{"formula": "Ni5Au2", "sg": "C2/m", "case": "-1% biaxial strain in the (001) plane", "xc": "DFT-PBEsol", "DOS within ~0.2 eV of EF [states/eV per atom]": 1.747, "spin polarization near the Fermi level [%]": -78.12, "maximum atom-resolved spin moment [Bohr magnetons]": 0.560}
{"formula": "ordered Sb0.5P0.5AsAl", "sg": "No. 44", "xc": "DFT-PBE", "mean atomic volume [Å³/atom]": 25.9}
{"formula": "SrCaHfSnO6", "sg": "No. 216", "xc": "revTPSS", "CBM effective mass [m₀]": 0.35}
{"formula": "AlB2N3", "sg": "No. 38", "xc": "DFT-r2SCAN", "calculated band gap [eV]": 3.53}
{"formula": "wurtzite AlSb", "case": "[11-20], [0001] shear strain component = +1.5%", "xc": "PET-MAD-S 1.6 (machine-learned potential)", "elastic strain energy [meV atom⁻¹]": 0.526, "τ_shear [GPa]": 0.354}
{"formula": "TiTa2NbO8", "sg": "No. 71", "case": "at p = 6 GPa", "xc": "DFT-r2SCAN", "a-axis length [Å]": 5.865, "cell parameter along the b axis [Å]": 6.752, "lattice parameter c [Å]": 6.818, "crystal density [g/cm³]": 7.757, "mean NN distance [Å]": 1.988, "shortest O–neighbor distance in the first coordination shell [Å]": 1.981}
{"formula": "MgCd2Se3", "sg": "No. 119", "xc": "DFT-PBE", "crystal density [g/cm³]": 4.670, "mean NN distance [Å]": 2.641, "a-axis length [Å]": 4.347, "lattice parameter c [Å]": 18.29, "average Se-site bond length (4 nearest neighbors) [Å]": 2.655}
{"formula": "SiGe5N8", "sg": "Pm", "xc": "DFT-PBEsol", "CBM effective mass [m₀]": 0.27}
{"formula": "TiBiFe2O6", "sg": "R3", "xc": "PET-OMat-S (machine-learned potential)", "remark": "not the ground state", "mean atomic volume [Å³/atom]": 12.2}
{"formula": "ordered Ga0.5Al0.5N", "sg": "No. 31", "case": "at p = 6 GPa", "xc": "GW (G0W0@PBEsol)", "calculated band gap [eV]": 4.65}
{"formula": "HgS", "sg": "No. 154", "xc": "DFT-PBE", "remark": "doubtful", "mean atomic volume [Å³/atom]": 28.0, "experiment": "volume 23.55 Å³/atom (diffraction)"}
{"formula": "wurtzite AlN", "sg": "P63mc", "case": "+1.2% shear strain between [0001] and [1-100]", "xc": "DFT-PBE", "low-frequency dielectric constant": 8.7, "experiment": "unstrained AlN (wurtzite, P63mc): static permittivity 8.5 (300 K)"}